Within r2SCAN, Cu2Pd3Se4 in P21/c is found to have an average volume per atom of 18 Å³/atom. K$_2$NaInAs$_2$ in Ibam was studied in DD-r2SCANH with spin-orbit coupling, where its computed VBM–CBM gap equals 1.8 eV. Within r2SCAN, Zr$_5$AlSn$_3$ in P6$_3$/mcm is found to have a D$_{calc}$ of 7.19 g/cc, an energy relative to the most stable decomposition products of -23 meV/atom, a cohesive energy of 5.30 eV atom⁻¹ and a density of states at the Fermi level of 0.64 per eV per atom. NaReO$_3$ in Pm$\bar{3}$m was studied in r2SCAN, where its average volume per atom equals 11 Å³/atom. BaN$_6$ in P6$_3$/m was studied in r2SCAN, for the best-conducting or the mean polarisation (remark: above a zero of ε1 at 0.26 eV that is too damped to count), where its lowest plasmon energy for the most conductive or the average polarisation equals 2.48 eV. Within r2SCAN+rVV10, ErCCl in C2/m is found to have a current spin polarization (I$_{maj}$ − I$_{min}$)/(I$_{maj}$ + I$_{min}$) of 0.0 %, a Fermi velocity (RMS average) of 7.50 10⁵ m/s, a minimum plasma frequency over all directions of 0.41 eV, a resistivity–MFP product of 23.6 10⁻¹⁶ Ω m², a ρ × λ (best axis) of 12.5 10⁻¹⁶ Ω m² and a largest principal value of the plasma frequency tensor of 5.74 eV. Within r2SCAN+rVV10, KNa2Sb in Fm-3m is found to have a heat of formation of -0.6 eV atom⁻¹. Within r2SCAN, Cs$_2$GeCl$_4$ in Fmm2 is found to have an electronic dielectric constant of 3.38. In$_3$SbTe$_2$ in Immm was studied in PBEsol with the coupling to phonons, where its Sommerfeld coefficient equals 5.82 mJ/(mol K²). InBr in Cmcm was studied in r2SCAN+rVV10, where its heat of formation equals -0.7 eV atom⁻¹. Experimentally, it has a formation enthalpy of -175.3 kJ/mol (298 K). WMoSe$_2$S$_2$ in P$\bar{6}$m2 (start: r²SCAN) was studied in G₀W₀@r2SCAN, where its lowest direct E$_g$^QP (G0W0 from r2SCAN) equals 1.26 eV and its E$_g$,dir − E$_g$ (G0W0 on r2SCAN) equals 0.24 eV. In experiments on WMoSe2S2 (alloy, P63/mmc), the optical gap is 1.74 eV (nanostructure, UV-Vis absorbance). Within HSE06, Al$_3$PS$_3$ in Cm is found to have a computed VBM–CBM gap of 2.2 eV. Within PBE0, NaOCN in R3m is found to have a net magnetization of 0.0 μ_B/atom. Within r2SCAN, defect chalcopyrite ZnIn$_2$Te$_4$ is found to have an electronic dielectric constant of 8.74. Within r2SCAN+rVV10, In$_2$O$_2$(C$_4$O$_4$) in C2/m is found to have an average volume per atom of 12 Å³/atom. Within r2SCAN, SrPd$_2$Cd$_2$ in I4/mmm is found to have a D$_{calc}$ of 7.66 g/cc, an energy relative to the most stable decomposition products of 29 meV/atom, a cohesive energy of 2.94 eV atom⁻¹ and a density of states at the Fermi level of 0.32 per eV per atom. Within r2SCAN, Zn$_2$PBr in Pna2$_1$ is found to have an ε$_∞$ (r2SCAN) of 5.73. Within r2SCAN, Y$_2$SnTe in P4/mmm is found to have an electrical resistivity due to phonon scattering at 300 K in the direction of highest conductivity, calculated with r²SCAN of 23.40 uOhm cm, a ρ$_{max}$/ρ$_{min}$ over crystal directions in r2SCAN of 1.1, an electrical resistivity due to phonon scattering at 77 K, calculated with Ziman's formula and the r2SCAN functional of 4.33 uOhm cm, a phonon-limited (1/ρ)(dρ/dT) at T = 300 K from r2SCAN of 0.35 % per K, a τ$_{Drude}$ (300 K, r2SCAN) of 27.8 fs and an unscreened plasma frequency ω$_p$ from the r²SCAN functional of 2.66 eV. Mg5HgIn3Al in P4mm was studied in r2SCAN, where its computed VBM–CBM gap equals 0.0 eV. Ba3Ir4Si4 in I-43m was studied in PBEsol, where its line resistivity at 8 nm linewidth and 300 K (square cross-section) equals 110.4 uOhm cm. Within r2SCAN, YScAu$_2$Ge$_2$ in P3m1 is found to have a computed VBM–CBM gap of 0.0 eV. HfTiO$_4$ in P2/c was studied in r2SCAN, where its compression modulus equals 154 GPa. Measurements on HfTiO4 (columbite-type (alpha-PbO2), disordered cations, Pbcn) find a bulk modulus of 147 GPa (ceramic, 300 K, high-pressure x-ray diffraction). NaB3O5 in Pnma was studied in r2SCAN+rVV10, where its average volume per atom equals 13 Å³/atom. In the lab, NaB3O5 (P21/c) shows a volume of 11.12 Å³/atom (diffraction). Within r2SCAN+rVV10, K$_2$Li$_2$Th$_3$P$_4$ in P3m1 is found to have a net magnetization of 0.0 μ_B/atom.